At the HSE06 level, Cs₂MoBr₅I (I4mm) ((001) plane strained biaxially by -1.5%) shows a magnetic moment of 0.2 μ_B/atom.
According to r²SCAN+D3(BJ)-ATM, C₅H₄N₂O₂ (P2₁/m) (uniaxial strain ∥ [010]: -3%, transverse dimensions constant) (remark: doubtful) has a conduction-band effective mass of 3.05 m0.
At the PET-OMat-S (machine-learned potential) level, ScRuCuSn (F4̄3m) shows a polycrystalline longitudinal sound velocity of 4.513 km/s, a S-wave velocity of the polycrystalline material of 1.821 km/s and a Debye characteristic temperature from elastic data of 240.3 K.
At the LDA level, LiLuNiSi (F4̄3m) shows an elastic tensor component C44 of 71.62 GPa, a ν_H of 0.265, a polycrystalline longitudinal sound velocity of 5.087 km/s, a S-wave velocity of the polycrystalline material of 2.874 km/s and a Debye characteristic temperature from elastic data of 399.9 K.
According to PBEsol, Sb₃Al₅PAs₇ (Pm) has a R at 589 nm of 45.59 %, a refractive index at 589 nm of 3.869, an optical constant k at λ = 589 nm of 2.176, a refractive index at 193 nm of 1.011 and an optical constant k at λ = 193 nm of 2.358.
At the PBEsol level, Rb₂CrCl₂Br₂ (I4/mmm) (spin polarization neglected) shows a lattice parameter a of 4.743 angstrom, a lattice constant c of 16.74 angstrom, a mass density of 3.999 g/cc and a mean distance to the closest neighbouring atom of 2.701 angstrom.
According to r2SCAN, AgAuZnSiS₄ (I4̄) ((001) plane strained biaxially by +1%) (remark: doubtful) has a m_h* (harmonic average over directions) of 1.033 m0.
At the AM05+U level, MgAgAs-type LuNiSb shows a mean atomic volume of 19 Å³/atom. In the lab, it shows a volume of 20.04 Å³/atom (diffraction).
According to rVV10, C₁₂H₁₀Cl₂HgN₂O₄ (P1̄) (pressure: 0.5 GPa) has a conduction-band effective mass of 4.15 m0.
According to HSE06+D3(BJ), SbI₂ (C2/m) has a calculated minimum direct band gap of 0.989 eV.
According to r²SCAN+rVV10, 1T-MnTe₂ has an elastic tensor component C12 of 22.99 GPa, an elastic tensor component C13 of 25.34 GPa, an elastic tensor component C33 of 39.82 GPa, an elastic tensor component C44 of 9.31 GPa, a highest spin magnetic moment among all atomic sites of 3.677 μ_B and a ν_H of 0.330. Measurements on MnTe2 (cubic, Pa-3) find an ordered moment of 5 μB (for Mn, 4.2 K).
At the vdW-DF2 level, C₈H₇NO₂ (P2₁) (remark: doubtful) shows a m_h* (harmonic average over directions) of 2.422 m0.
According to SevenNet-l3i5 (machine-learned potential), BiAlB₂O₆ (C2) (+3.38% [100]/[010] shear strain) (remark: doubtful: it relaxed to a cell whose proportions differ from the given one's by over 8%) has an E_strain of 1.732 meV atom⁻¹ and a tangential stress of 1.071 GPa.
At the r²SCAN+rVV10 level, VPt₃ (P6₃/mmc) shows an average DOS within approximately ±0.2 eV of the Fermi level of 0.888 states/eV per atom, a spin polarization near the Fermi level of 50.69 %, a highest spin magnetic moment among all atomic sites of 1.168 μ_B and an energy difference ΔE with respect to the Pm3̄m phase of 26.36 meV atom⁻¹. In experiments on VPt3 (phase not stated), the ordered moment is 1 μB (for V, 1.7 K, atomically ordered).
At the r²SCAN+D3(BJ) level, CO₂ (Pnma) (pressure: 1 GPa) shows a m_h* (harmonic average over directions) of 3.372 m0.
At the LDA level, NbS (Fm3̄m) shows an incompressibility of 194 GPa.
At the r2SCAN level, K4BeAsP (R3m) (remark: doubtful) shows a m_h* (harmonic average over directions) of 2.735 m0.
At the HSE06 level, orthorhombic CdP₂ ((100) plane strained biaxially by +2%) shows a calculated minimum direct band gap of 2.167 eV, a m_h* (harmonic average over directions) of 0.556 m0, an E_strain of 5.145 meV atom⁻¹ and a direction-averaged in-plane stress σ_ip (positive for tension) of 1.929 GPa. Experimentally, unstrained CdP2 (P43212) has a band gap of 2.02 eV (single crystal, 293 K).
At the PBEsol level, CoCuAuNi2 (P4mm) (+0.8% biaxial strain in the (001) plane) shows a mean atomic volume of 12 Å³/atom.
According to rSCAN, Mo2Zr2S5Te3 (P3m1) (on the lattice of Mo2W2S5Te3) has an average DOS within approximately ±0.4 eV of the Fermi level of 0.317 states/eV per atom, a spin polarization near the Fermi level of 18.71 % and a highest spin magnetic moment among all atomic sites of 0.412 μ_B.
At the r2SCAN level, ordered Hf₀.₅Ti₂.₅Ga₂ (P4/m) shows a mean atomic volume of 17 Å³/atom.
At the LDA level, Rh7Ag (Fm-3m) shows a mean atomic volume of 14 Å³/atom.
At the r²SCAN+D3(BJ) level, 1T-NbTe₂ (ε_[112̄0] = -1.6%, uniaxial) shows a mean transverse normal strain of 0.429 %.
At the LDA level, O1-NiO₂ shows a mean atomic volume of 9 Å³/atom.